First-principles data

## SbPO5 [P4/nmm]
PBEsol results
ε(0): 10

## AsBeCs2PRb2 [No. 160], (0001) in-plane biaxial strain of +0.75%
r²SCAN+D3(BJ)-ATM results
ε(0): 8

## GeO4Zn2 [No. 121], at the lattice parameters of Zn2SiO4
r²SCAN results
ε(0): 7
experiment: unstrained GeO4Zn2 (R-3): static permittivity 7.02 (polycrystal, infrared dispersion analysis)

## NaYBi2O6 [R3]
PBEsol results
remark: doubtful
ε(0): 22

## K4O6SSe [No. 156], (0001)-plane biaxial strain: -3%, cell clamped out of plane
r²SCAN results
ε(0): 7

## HfO8SiZr2 [No. 121]
r²SCAN results
ε(0): 20

## cubic O2Zn
r²SCAN+D4 results
ε(0): 10

## AuBr3IK5 [No. 8]
PBEsol results
ε(0): 6

## FLaSe [No. 129], at the lattice parameters of YSeF
r²SCAN results
remark: doubtful
ε(0): 13

## BaOSb2Sr3 [No. 107]
PBEsol results
remark: doubtful
ε(0): 21

## Mg2O4Si [No. 164], (0001) in-plane biaxial strain of +2%
r²SCAN+D3(BJ)-ATM results
ε(0): 8
experiment: unstrained Mg2O4Si (forsterite, Pnma): static permittivity 6 (at 1 MHz, substrate ceramic)

## Al2As3Ga4P3 [No. 115]
r²SCAN+D4 results
ε(0): 11